CrIr (P-6m2, #187), (11-20) surface plane, 6.6 Å thin film | PBEsol | E$_{surf}$: 3.52 J/m2
Mg$_2$ZrRh (P4mm, #99), (110) surface plane, 4.6 Å thin film | r2SCAN | WF: 3.76 eV
Ni$_4$ZnAl (C2/m, #12), Au$_{Ni}$ center (next to 3 Al, 7 Ni and 2 Zn), on 1 of 24 sublattice sites | PBEsol | D(E) averaged from about 0.4 eV below to about 0.4 eV above E$_F$: 1.023 states/eV per atom
Nb$_2$PtNi (P4/mmm, #123), Pd$_{Ni}$ center, on 1 of 8 sublattice sites | optPBE-vdW | D(E) averaged from about 0.4 eV below to about 0.4 eV above E$_F$: 0.750 states/eV per atom
antifluorite Rb2O (Fm-3m), (110) surface, 14.2 Å film | LDA | ionisation energy: 1.93 eV
In$_2$Al$_4$N$_5$As (P3m1, #156), V$_{In}^{×}$ center (site 1 of 2), 48-atom supercell, elemental reference states | r²SCAN+D4 (remark: doubtful) | E$_f$: 3.63 eV
MnIn (P4/mmm, #123) | BEEF-vdW | net spin moment: 1.68 μ_B/atom
CaMnFeGe2 (I-4m2), (100) surface, 7.7 Å film | PBEsol | WF: 3.86 eV
KRhSe$_2$ (R3m, #160) | r2SCAN | a-axis lattice constant: 3.838 Å | c-axis length: 21.64 Å
Hf$_2$Si (I4/mcm, #140), Ba$_{Hf}$ center, on 1 of 16 sublattice sites | r2SCAN | D(E) averaged from about 0.4 eV below to about 0.4 eV above E$_F$: 0.517 states/eV per atom
Ga$_5$AlP$_2$As$_4$ (Pmm2, #25), As$_{Ga}^{×}$ center (site 4 of 5), 24-atom supercell, elemental reference states | r²SCAN+D3(BJ)-ATM | E$_f$: 2.59 eV
wurtzite-stannite Cu$_2$CdGeS$_4$ (Pmn2$_1$, #31) | r²SCAN+SOC | calculated widest band gap in the vicinity of the Fermi level: 0.801 eV | calculated HOMO-LUMO gap: 0.801 eV; vs lab value: band gap = 2.05 eV (orthorhombic wurtzite-like, quoted from earlier experiment)